Simulation summary

| Compound | Space group | Case | Method | Result | observed |
|---|---|---|---|---|---|
| BaScInSi<sub>2</sub> | Cmmm, #65 | biaxially strained by +1.2% in the (001) plane | PBE | volume per atom 25.4 Å^3/atom | - |
| ordered W<sub>0.5</sub>Mo<sub>0.5</sub>S<sub>2</sub> | - | nanosheet, uniaxial ΔL/L<sub>0</sub> = +0.5% along the in-plane direction orthogonal to a shortest lattice vector | PBE | work function φ 5.79 eV | - |
| In<sub>2</sub>PtBi<sub>2</sub> | C2/c, #15 | biaxially strained by +2.4% in the (001) plane | PET-OMat-S (machine-learned potential) | volume per atom 27.2 Å^3/atom | - |
| zinc-blende Sn<sub>0.5</sub>Ge<sub>0.5</sub> | - | -1.5% (110) biaxial strain, out-of-plane dimension fixed | PET-OMat-S (machine-learned potential) | elastic strain energy 4.715 meV per atom; mean in-plane stress (negative in compression) -1.764 GPa | - |
| boron nitride | P-6m2, #187 | - | LDA | volume per atom 8.5 Å^3/atom | BN (F-43m): volume = 5.91 Å³/atom (diffraction) |
| L12 ZrIr<sub>3</sub> | Pm-3m, #221 | - | PBEsol | average DOS within approximately ±0.2 eV of the Fermi level 0.674 states/eV per atom; average band velocity magnitude at E<sub>F</sub> 5.221 10⁵ m/s | - |
| wurtzite lithium chloride | - | - | r2SCAN | calculated lowest direct band-gap energy E<sub>dir</sub> 6.653 eV | LiCl (rock-salt, Fm-3m): band gap = 9.5 eV (approximate) |
| boron monophosphide | R3m, #160 | - | LDA | calculated lowest direct band-gap energy E<sub>dir</sub> 0.784 eV | BP (F-43m): smallest direct gap = 4.25 eV (film, photo- and electroreflectance) |
| Pb2ZrTiO6 | Pmm2 | - | SevenNet-l3i5 (machine-learned potential) | formation energy per atom -2.35 eV/atom | - |
| Cd<sub>2</sub>Zn<sub>3</sub>S<sub>4</sub>Se | R3m, #160 | - | PET-OMAD-S (machine-learned potential) | formation energy per atom -0.70 eV/atom | - |
| KCd<sub>4</sub>P<sub>3</sub> | R-3m, #166 | biaxially strained by -1.5% in the (0001) plane | PBEsol+D3(BJ) | volume per atom 22.2 Å^3/atom | unstrained KCd4P3 (R-3m): volume = 24.20 Å³/atom (200 K, diffraction) |
| Na<sub>6</sub>Cr<sub>7</sub>O<sub>14</sub> | R-3, #148 | - | PBE+U | magnetic moment 0.74 Bohr magnetons per atom | - |
| dipotassium peroxide | P-62m, #189 | - | PET-OMat-S (machine-learned potential) | volume per atom 18.9 Å^3/atom | KO (Cmce): volume = 19.10 Å³/atom (diffraction) |
| PbGe<sub>2</sub>Te<sub>3</sub> | P-3m1, #164 | - | PET-MAD-S 1.6 (machine-learned potential) | volume per atom 29.4 Å^3/atom | - |
| cubic K2TeCl6 | Fm-3m | at 1 GPa | LDA | electron effective mass 0.39 m_0 | - |
| LiBiCl6 | R-3 | +2% uniaxial strain along [0001] | HSE06+D3(BJ) | calculated lowest direct band-gap energy E<sub>dir</sub> 1.831 eV | - |
| MnFePtPd9 | P3m1 | on the lattice of MnFePtNi9 | PBE | magnetic moment 0.71 Bohr magnetons per atom | - |
| Na<sub>2</sub>CoGaO<sub>4</sub> | P-3m1, #164 | - | PBE | volume per atom 10.2 Å^3/atom | - |
| CaCu5-type YCu<sub>5</sub> | - | biaxially strained by -0.5% in the (0001) plane | r2SCAN | strain along the (0001) plane normal 0.425 % | - |
| CsBa2PI2 | P-6m2 | +3.38% shear strain between [0001] and [11-20] | LDA | calculated lowest direct band-gap energy E<sub>dir</sub> 1.173 eV | - |
| antifluorite dicopper selenide | - | - | PBE | volume per atom 16.6 Å^3/atom | Cu2Se (F-43m): volume = 16.60 Å³/atom (diffraction) |
| Co2FeAl | Fm-3m | +1% uniaxial strain along [001] | CHGNet 0.3.0 (machine-learned potential) | elastic strain energy 0.171 meV per atom; uniaxial normal stress (compression negative) 0.423 GPa | - |
| Pb<sub>3</sub>ZrTi<sub>2</sub>O<sub>9</sub> | P4mm, #99 | biaxially strained by -1% in the (001) plane | HSE06 | calculated lowest direct band-gap energy E<sub>dir</sub> 3.550 eV | - |
| ordered W<sub>0.5</sub>Mo<sub>0.5</sub>O<sub>3</sub> | P2<sub>1</sub>, #4 | - | r2SCAN+rVV10 | hole effective mass (harmonic mean over directions) 1.673 m_0 | - |
| Hf3WSi8 | Amm2 | - | PET-OMat-S (machine-learned potential) | isotropic shear modulus μ (Hill approximation) 68.74 GPa; Young's modulus E in the Hill approximation 175.7 GPa; ν<sub>VRH</sub> 0.278; longitudinal acoustic velocity (polycrystalline average) 5.208 km/s; transverse sound velocity v<sub>t</sub> of the polycrystalline aggregate 2.888 km/s; θ<sub>D</sub> from elastic constants 381.3 K | - |
| MgMn<sub>4</sub>S<sub>6</sub> | R-3, #148 | biaxially strained by -3.6% in the (0001) plane | PBEsol | magnetic moment 0.02 Bohr magnetons per atom | - |
| RhCo | R-3m, #166 | - | PBEsol | average DOS within approximately ±0.2 eV of the Fermi level 1.490 states/eV per atom; average band velocity magnitude at E<sub>F</sub> 3.601 10⁵ m/s; spin polarisation in the vicinity of the Fermi level -20.67 %; maximum atom-resolved spin moment 1.808 μB | - |
| trizinc diantimonide | P4<sub>2</sub>/nmc, #137 | - | r2SCAN | volume per atom 24.7 Å^3/atom | - |
| body-centered cubic molybdenum | - | at 3 GPa | rev-vdW-DF2 | volume per atom 15.6 Å^3/atom | Mo (Im-3m) at ambient pressure: volume = 15.59 Å³/atom (diffraction) |
| ψ-Au<sub>3</sub>In<sub>2</sub> | - | -0.5% [11-20] uniaxial strain | PBE | average DOS within approximately ±0.2 eV of the Fermi level 0.297 states/eV per atom; elastic strain energy 0.022 meV per atom; uniaxial normal stress (compression negative) -0.001 GPa | - |
| BaZnF4 | Cmc21 | +1% uniaxial strain along [100] | CHGNet 0.3.0 (machine-learned potential) | volume per atom 15.8 Å^3/atom | unstrained BaZnF4 (Cmc21): volume = 14.72 Å³/atom (113 K, diffraction) |
| MnFeTe<sub>2</sub> | P-3m1, #164 | - | PBEsol | lattice constant a 4.070 Å; lattice parameter c 5.213 Å; density 8.127 g/cm^3; mean nearest-neighbour distance 2.617 Å; d<sub>min</sub>(Mn–first shell) 2.606 Å; maximum first-shell Mn–neighbour separation r<sub>max</sub> 2.750 Å | - |